First-principles data

Nb₃TeBr₇ (space group P3m1, No. 156), in the unit cell of Nb₃TeI₇
functional: r2SCAN+D3(BJ)
remark: doubtful
hole effective mass (harmonic mean over directions): 2.893 m_e

Ga6N2P3As (space group P3m1)
functional: LAK
remark: doubtful: it includes the strain energy of another functional's geometry
ΔH_f: -0.32 eV per atom

InS (space group Pnnm), +0.5% uniaxial strain along [001]
functional: TASK
average electron effective mass: 0.56 m_e
lab value: unstrained InS (orthorhombic, Pnnm): electron mass 0.4 m_e

Pt₂NiSi₃ (space group R3m, No. 160)
functional: PET-OMat-S (machine-learned potential)
average volume per atom: 15.6 Å³ per atom

Au₆ZnGa (space group P6̄m2, No. 187)
functional: DFT-PBEsol
ΔH_f: -0.12 eV per atom

SrCaMg2Ag4 (space group Pmm2), +2.4% biaxial strain in the (010) plane, other dimensions held
functional: r2SCAN-L
computed bandgap: 0.00 eV

LaCe₂Sn₃Bi₆ (space group C2/m, No. 12), uniaxial strain ∥ [010]: +2%
functional: MACE-MPA-0 (machine-learned potential)
E_strained − E_unstrained: 0.541 meV atom⁻¹
stress along the uniaxial loading direction (positive for tension): 0.259 GPa

Mg2AgAlS4 (space group Ama2)
functional: TPSS
remark: doubtful: it includes the strain energy of another functional's geometry
ΔH_f: -1.10 eV per atom

Ba₂Ga₃Al₄Ge (space group P4̄m2, No. 115)
functional: DFT-HSE06
computed bandgap: 0.00 eV

zinc selenide (space group P4₂/mnm, No. 136), biaxial ε_∥ = +0.75%, (100) plane
functional: DFT-PBEsol
average volume per atom: 23.7 Å³ per atom
lab value: unstrained ZnSe (F-43m): volume 22.76 Å³/atom (diffraction)

W₂ZnC (space group R3̄m, No. 166)
functional: DFT-PBEsol
compression modulus: 218 GPa

C₁₂H₁₂N₂S₂ (space group P1̄, No. 2)
functional: DSH
computed E_g^dir: 5.139 eV

Ba₆SnO₈ (space group Fm3̄m, No. 225), biaxial ε_∥ = -3%, (001) plane
functional: rigid-ion Morse (force field)
E_strained − E_unstrained: 17.36 meV atom⁻¹
average in-plane stress (tensile positive): -4.752 GPa

chalcopyrite CdSnP2 (space group I-42d), +1.8% shear strain between [110] and [001]
functional: DFT-HSE06
computed E_g^dir: 1.177 eV
hole effective mass (harmonic mean over directions): 0.186 m_e
E_strained − E_unstrained: 1.142 meV atom⁻¹
shear stress τ: 0.798 GPa
lab value: unstrained CdSnP2 (chalcopyrite, I-42d): band gap 1.17 eV (direct, lowest interband transition A)

EuLi₄P₃ (space group P4/mmm, No. 123)
functional: DFT-HSE06
computed bandgap: 0.00 eV

Sn2H2Cl4 (space group P21/c)
functional: evGW0@r2SCAN
computed E_g^dir: 5.892 eV